DFT results

In the lab, AgAlSe2 (I-42d) shows a volume of 23.83 Å³/atom (diffraction). AgAlSe2 in R-3m was studied in r2SCAN, where its volume per atom equals 23.2 Å³ per atom. Within r2SCAN, orthorhombic Ba2GaSn2 in Amm2 is found to have a reflectance trough wavelength of 520 nm and a reflectivity at the dip wavelength of 38 %. Within r2SCAN+rVV10, monoclinic Cs2MgPu2Se6 in C2/m is found to have an effective electron mass in the b direction of 8.8 mₑ and an effective electron mass in the a direction of 11 mₑ. Within HSE06, rhombohedral TlBa7(BO3)6 in R-3 is found to have a calculated band gap in one spin channel of 4.13 eV. Within r2SCAN, monoclinic Mg2PtSi2 in C2/m is found to have a reflectance at 450 nm of 48 %, a reflectance at 550 nm of 49 %, a reflectance at 633 nm of 48 % and a reflectance at 650 nm of 49 %. Within r2SCAN+rVV10 shifted to the HSE06 gap, monoclinic Cu2MnSnTeSe3 in Cm is found to have a long-wavelength refractive index of 3.23, a high-frequency dielectric constant ε_∞ of 10.4, a refractive index at 589 nm of 3.08, an optical birefringence (λ → ∞) of 0.244, a birefringence at a wavelength of 589 nm of 0.585 and an E_onset (direct absorption, α = 1/μm) of 0.86 eV. monoclinic Ca2ScMoO6 in P21/c was studied in r2SCAN+U, where its mean atomic spin moment of molybdenum including its induced spin density equals 1 μ_B. tetragonal La5Ga2Sn in I4/mcm was studied in r2SCAN, where its E_form equals -0.66 eV/atom.